Calculated properties

Task: estimate the HSE12s result for Ta2NbSi3C6 (space group P3m1, no. 156).
Answer: volume 12.1 Å³ per atom

Q: What does HSE06 give for CrB-type vanadium monoboride (space group Cmcm, no. 63)?
A: The volume is 8.8 Å³ per atom.
As measured, it has a volume of 9.43 Å³/atom (diffraction).

Q: What does r2SCAN give for BaCd2P2 (space group P-3m1, no. 164)?
A: The volume is 25.8 Å³ per atom.

Q: What does CHGNet 0.3.0 (machine-learned potential) give for Fe7Al2 (space group P-3m1, no. 164) (under an applied pressure of 6 GPa)?
A: The volume is 11.2 Å³ per atom.